DFT results

With SCAN, we obtain for BeCd4Se5 in I-4 a computed band-gap energy of 1.38 eV.
With MACE-MPA-0 (machine-learned potential), we obtain for AgGeSb in P6₃mc a ΔEf of 0.18 eV atom⁻¹.
Calculations on RbSnP in R3m with PBEsol yield a lowest optical-branch frequency at the BZ center (negative for an imaginary mode) of 63.26 1/cm.
Calculations on Ga4N2PAs in I-42m with PBEsol yield a lowest optical-branch frequency at the BZ center (negative for an imaginary mode) of 111.2 1/cm.
Calculations on Heusler YPd₂Sn with LDA yield a V/N of 18.3 Å^3/atom. Experimentally, YPd2Sn (Fm-3m) has a volume of 18.81 Å³/atom (diffraction).
With PET-OMAD-S (machine-learned potential), we obtain for V₂NSb in P6₃/mmc a V/N of 13.0 Å^3/atom.
With PBEsol, we obtain for CsTlSe in C2/m a V/N of 39.9 Å^3/atom.
With r2SCAN, we obtain for Sr₂Ca₄TeSe₅ in C2 (shear strain of +3.38% between the [100] and [010] directions) a lowest optical-branch frequency at the BZ center (negative for an imaginary mode) of 83.09 1/cm.
Calculations on Mo₂N (dimolybdenum nitride) in P6₃/mmc with PBEsol yield a V/N of 11.8 Å^3/atom. When Mo2N (I41/amd) is measured, the volume is 11.76 Å³/atom (diffraction).
Calculations on CaPdGa2Si in I4mm with HSE06 (remark: without LO-TO splitting) yield a highest optical phonon frequency at Γ of 341 1/cm.
Calculations on RbK₂H₃ in Immm with HSE06 yield a computed band-gap energy of 3.70 eV.
With r2SCAN, we obtain for CuGa₃As₂Se₂ in P-4m2 (at 3 GPa) a lowest optical-branch frequency at the BZ center (negative for an imaginary mode) of 55.22 1/cm.
Calculations on Ti2Co in I4/mcm (on the lattice of Zr2Co) with PET-OMat-S (machine-learned potential) yield a lowest optical-branch frequency at the BZ center (negative for an imaginary mode) of -55.39 1/cm.
With r²SCAN+rVV10, we obtain for SiP in Cm a highest Gamma-point phonon wavenumber of the calculated cell of 548.0 1/cm.
With PBEsol, we obtain for CaZnOTe in P63mc a bulk modulus B0 of 55 GPa.
Calculations on Fe2NiSi in F-43m with vdW-DF yield a ΔEf of -0.20 eV atom⁻¹.
Calculations on Hg4Sn3PbS4 in P3m1 with r2SCAN (remark: doubtful: it relaxed to a cell whose proportions differ from the given one's by over 8%) yield a conduction-band effective mass of 0.25 m₀.
Calculations on ordered Cs₀.₂₅Rb₀.₂₅Li₀.₅Br₀.₅Cl₀.₅ in Amm2 with rSCAN (remark: doubtful: it includes the strain energy of another functional's geometry) yield a mixing enthalpy with respect to Amm2 CsRbLi₂Br₄ and Amm2 CsRbLi₂Cl₄ of 20.50 meV atom⁻¹.
With r²SCAN+D3(BJ), we obtain for IrSnSe4 in C2/m (+0.8% biaxial strain in the (100) plane) (remark: without LO-TO splitting) a highest optical phonon frequency at Γ of 215 1/cm.
Calculations on Cu₂HgIn₂Se₅ in Cm with r2SCAN yield an average of the 4 shortest interatomic distances from the Hg site of 2.683 Å.
Calculations on Sn₂PbSi₅ in Cmm2 with MS0 yield a ΔEf of 0.27 eV atom⁻¹.
Calculations on Sc₂CS in R3m with r²SCANh yield a computed band-gap energy of 1.03 eV.
With r²SCAN-L, we obtain for In₅N₄P in R3m a computed band-gap energy of 0.00 eV.
With PET-MAD-S 1.6 (machine-learned potential), we obtain for Ta₂HfSi₂C₅ in P3m1 a Hill shear modulus of 88.98 GPa, a modulus of elasticity (Hill average) of 232.3 GPa, a C11 of 346.7 GPa, a C12 of 109.6 GPa, a C13 of 121.6 GPa and a C33 of 399.1 GPa.
Calculations on VAuGa in P-62m with MACE-MPA-0 (machine-learned potential) (remark: not the ground state; doubtful: it relaxed to a cell whose proportions differ from the given one's by over 8%) yield a V/N of 15.7 Å^3/atom.
With vdW-DF3-opt2, we obtain for InGaSe₃ in P6₃/mmc a bulk modulus B0 of 58 GPa.
Calculations on MgWRh₂ in P4/mmm (+1.5% biaxial strain parallel to (100)) with PET-OMAD-S (machine-learned potential) (remark: without LO-TO splitting) yield a highest optical phonon frequency at Γ of 277 1/cm.
Calculations on LaMnNbO₆ in P312 with r²SCAN+rVV10 yield a net spin moment of 0.33 μB per atom.
With PBEsol, we obtain for CuCdAlS₃ in Cm (-2% biaxial strain parallel to (001)) a computed Eg (direct) of 0.743 eV.
With LDA, we obtain for AgZnBiO₄ in I-4 (remark: doubtful: it relaxed to a cell whose proportions differ from the given one's by over 8%) a V/N of 15.2 Å^3/atom.
With r2SCAN, we obtain for Au₂SnSb in R-3m a density of states N(E) averaged over approximately EF ± 0.2 eV of 0.404 states/eV per atom, a mean Fermi speed of 10.36 10⁵ m/s, a ħω_p (directional average) of 8.477 eV, an unscreened plasma energy in the basal plane of 8.856 eV, a free-carrier plasma energy in the c direction of 7.663 eV and a bulk resistivity × MFP, directional mean of 8.726 10⁻¹⁶ Ω m².
With PBEsol, we obtain for Li₂CdSnTe₂Se₂ in Fmm2 a bulk modulus B0 of 30 GPa.